First-principles data

We ran DFT-r2SCAN on rock salt CsF (under 4 GPa) and found that its average volume per atom is 24.3 Å³ per atom. In the lab, CsF (Fm-3m) at ambient pressure shows a volume of 27.11 Å³/atom (diffraction).
We ran DFT-PBEsol on ZrHf2C3 (space group Immm) and found that its average volume per atom is 12.4 Å³ per atom.
We ran PET-OMAD-S (machine-learned potential) on Lu2Si2O7 (space group C2/m) and found that its average volume per atom is 12.7 Å³ per atom. In the lab, Lu2Si2O7 (C2/m) shows a volume of 12.51 Å³/atom (293 K, diffraction).
We ran DFT-PBEsol on Pd and found that its average volume per atom is 14.5 Å³ per atom. Experiment gives it a volume of 14.75 Å³/atom (diffraction).
We ran PET-OMAD-S (machine-learned potential) on CdPt (space group P-6m2, no. 187) and found that its average volume per atom is 16.8 Å³ per atom.
When GaYN2 (space group P-4m2) is calculated with PET-OMat-S (machine-learned potential), the average volume per atom is 15.0 Å³ per atom.
We ran DFT-PBEsol on rhombohedral LaOF and found that its average volume per atom is 15.6 Å³ per atom. As measured, it has a volume of 15.96 Å³/atom (diffraction).
When Ti2CuAg (space group P4/mmm, no. 123) is calculated with DFT-PBE, the average volume per atom is 15.8 Å³ per atom.
We ran GFN1-xTB (tight binding) on hcp Ti and found that its average volume per atom is 18.3 Å³ per atom. Experiment gives it a volume of 17.66 Å³/atom (diffraction).
When MgAg (space group R-3m, no. 166) is calculated with DFT (LDA), the average volume per atom is 16.9 Å³ per atom. When MgAg (Pm-3m) is measured, the volume is 18.16 Å³/atom (diffraction).
We ran GFN1-xTB (tight binding) on SnSi3 (space group P-4m2) and found that its average volume per atom is 24.1 Å³ per atom.
When ZnO (under 7.5 GPa) is calculated with Tersoff (force field), the average volume per atom is 11.3 Å³ per atom. Experimentally, ZnO (P63mc) at ambient pressure has a volume of 11.90 Å³/atom (298 K, diffraction).
When Au (space group Fm-3m) is calculated with EAM (force field), the average volume per atom is 17.0 Å³ per atom. Experimentally, it has a volume of 16.96 Å³/atom (diffraction).
When B2 ScCd (space group Pm-3m, no. 221) is calculated with DFT-r2SCAN, the average volume per atom is 21.8 Å³ per atom.
We ran PET-OMat-S (machine-learned potential) on rock-salt CaSe (space group Fm-3m) and found that its average volume per atom is 26.6 Å³ per atom.
We ran DFT-r2SCAN on Ta2NbN3 (space group P-6, no. 174) and found that its average volume per atom is 11.4 Å³ per atom.
We ran DFT-r2SCAN on fluorite CeO2 ((001) in-plane biaxial strain of -1%) and found that its average volume per atom is 13.2 Å³ per atom. Experimentally, unstrained CeO2 (Fm-3m) has a volume of 13.20 Å³/atom (diffraction).
When AgCuIn3 (space group P3m1, no. 156) is calculated with SevenNet-l3i5 (machine-learned potential), the average volume per atom is 21.8 Å³ per atom.
We ran rSCAN on WHfSi (space group I4mm) and found that its average volume per atom is 16.7 Å³ per atom.
We ran optB88-vdW on Li2PdGa (space group F-43m, no. 216) and found that its average volume per atom is 14.3 Å³ per atom.
When Pb2SeS (space group P4/mmm) is calculated with DFT-PBEsol, the average volume per atom is 27.2 Å³ per atom.
When cadmoselite (CdSe) is calculated with DFT-PBE, the average volume per atom is 30.0 Å³ per atom. In experiments on it, the volume is 28.05 Å³/atom (diffraction).
We ran DFT (LDA) on B2NP (space group Amm2) and found that its average volume per atom is 10.3 Å³ per atom.
We ran DFT-PBEsol on face-centered tetragonal In and found that its average volume per atom is 25.6 Å³ per atom. In the lab, it shows a volume of 26.02 Å³/atom (diffraction).